DFT results

| Compound | Space group | System | Theory | Calculated electronic band gap [eV] | measured |
|---|---|---|---|---|---|
| ordered Hf0.5Ti0.5GeO4 | Cm | - | HSE | 4.61 | - |
| PbCl4 | I-42m | at 4.5 GPa | HSE06+D3 | 2.72 | - |
| YLi2NaP2 | P-3m1 | - | r²SCAN0 | 1.92 | - |
| CdCu2GeTe4 | I-42m | - | evGW@r²SCAN | 0.34 | - |
| AgRuMo2 | P4mm | - | HSE | 0.00 | - |
| wurtzite BP | P6_3mc | +1.6% uniaxial strain along [0001], other dimensions held | CAM-B3LYP | 4.73 | unstrained BP (F-43m): band gap 2.1 eV (indirect) |
| B2 RuAl | Pm-3m | - | HSEsol | 0.00 | band gap 0 eV (metallic, no gap) |
| ordered AlSeBr0.25Cl0.25I0.5 | P1 | on the lattice of Al4Te4BrClI2 | HSE06+D3(BJ) | 2.72 | - |
| Al3As2Sb | Imm2 | - | LDA | 1.03 | - |
| Sr2P2O2S3 | C2/m | - | GGA-PBEsol | 0.83 | - |
| Ca2MgTe3 | P-3m1 | - | GW (G0W0@r²SCAN) | 3.16 | - |
| BiLiRb2 | Cmcm | - | HSE | 0.80 | - |
| Al2ScB6 | P6/mmm | - | r²SCAN | 0.00 | - |
| Al2GaPAs2 | I-4m2 | +1% uniaxial strain along [001] | HSE | 2.05 | - |
| AlInN2 | P-4m2 | - | GW (G0W0@r²SCAN) | 2.28 | Al0.5In0.5N (alloy, wurtzite, P63mc): optical gap 2.56 eV (film, sputtered on sapphire, degenerate n-type 10^20-10^21 cm-3, Burstein-Moss shifted) |
| r-BN | - | - | HSE | 5.36 | optical gap 5.95 eV (3-layer polytype, 8 K, micro-photoluminescence) |
| GaIn2NaI4 | P2/m | +1.5% uniaxial strain along [001] | WC | 1.25 | - |
| Ag4MgCa | F-43m | - | rSCAN | 0.00 | - |
| antifluorite Mg2Si | - | - | HSE | 0.57 | band gap 0.79 eV |
| Cu2InAlSe3S | P1 | - | LDA | 0.39 | - |
| Zn2Au2LaB | P4/mmm | - | HSE12s | 0.00 | - |
| Al2CuAgTe4 | I-4 | - | WC | 0.99 | - |
| GaAu2BaGe | I-4m2 | - | LDA (VWN) | 0.00 | - |
| SnRhRuTi | F-43m | - | revTPSS | 0.00 | - |